Calculated properties

Compound; Symmetry; Method; Remark; Result; observed
barium gold oxide BaAu2O4; I41/a; r²SCAN; -; volume per atom 15.4 Å3/atom; volume 15.14 Å³/atom (diffraction)
intermetallic CuInSn; P42/mmc; HSE; -; average DOS within approximately ±0.2 eV of the Fermi level 0.374 states/eV per atom; -
NaInO2; I-42d; GGA-PBEsol; doubtful: it relaxed to a cell whose proportions differ from the given one's by over 8%; formation energy per atom -1.54 eV per atom; -
LaScCu2O2Te2; P4mm; GGA-PBEsol; -; hole effective mass mh* harmonically averaged over directions 0.363 m_e; -